compound	space group	method	cell volume per atom [Å³/atom]	observed
tetragonal TlCuIn2Te4	No. 82	r²SCAN	36.5	-
tetragonal GeVO4	No. 109	r2SCAN+U	9.6	-
monoclinic Tl2Sb2O(PO4)2	No. 14	PBEsol	17.7	-
monoclinic Zr2Al5Si	No. 11	r²SCAN	17.0	-
rhombohedral TlPrTe2	No. 166	r2SCAN+rVV10	36.5	-
trigonal Sr2TiTa2WO12	No. 143	HSE06	14.1	-
ZnAlAsSe	Pmm2	r2SCAN+rVV10	22.6	-
tetragonal ReOsGaGe2	No. 107	r2SCAN+rVV10	14.2	-
CaMg2Bi2	P-3m1	HSE06	30.1	volume = 29.57 Å³/atom (173 K, diffraction)
rhombohedral SrB2O4	No. 167	r2SCAN+rVV10	12.1	SrB2O4 (Pbcn): volume = 12.26 Å³/atom (293 K, diffraction)
hexagonal ordered W0.5Mo0.5S2	No. 187	HSE06+D3	16.8	-
orthorhombic BeH2	No. 72	r²SCAN	10.8	-